Compound & Symmetry & Theory & Formation energy [eV/atom] & lab value \\
\hline
OsO2 & P42/mnm & revTPSS & -0.80 & formation enthalpy -295.8 kJ/mol (298.15 K, solid-electrolyte emf with DSC heat capacity) \\
KInS$_2$ & C2/c & DFT-HSE06 & -1.07 & - \\
lithium nitrate & R$\bar{3}$c & rev-vdW-DF2 & -1.09 & formation enthalpy -482 kJ/mol (298 K) \\
orthorhombic silicon disulfide & - & vdW-DF-cx & -0.66 & formation enthalpy -0.8658 eV/atom (298 K) \\
β-sodium ferrite & - & DFT (LDA) & -1.64 & formation enthalpy -698.3 kJ/mol (orthorhombic, 298 K) \\
LaAu & Pnma & r2SCAN+D3 & -0.87 & - \\
tetragonal sodium borohydride & P4$_2$/nmc & PBE0 & -0.35 & NaBH4 (Fm-3m): formation enthalpy -188.6 kJ/mol (298 K) \\
Ba$_2$EuSbO$_6$ & Fm$\bar{3}$m & revPBE+D3 & -2.51 & - \\
antifluorite potassium selenide & - & revPBE & -1.08 & formation enthalpy -372.6 kJ/mol \\
rhombohedral BiI3 & R-3 & MS2 & -0.44 & formation enthalpy -150 kJ/mol (298 K) \\
NaBaP3O9 & P212121 & r2SCANh & -2.65 & - \\
calcite-type cobalt carbonate & - & BLYP & -1.13 & formation enthalpy -172.39 kcal/mol (298 K) \\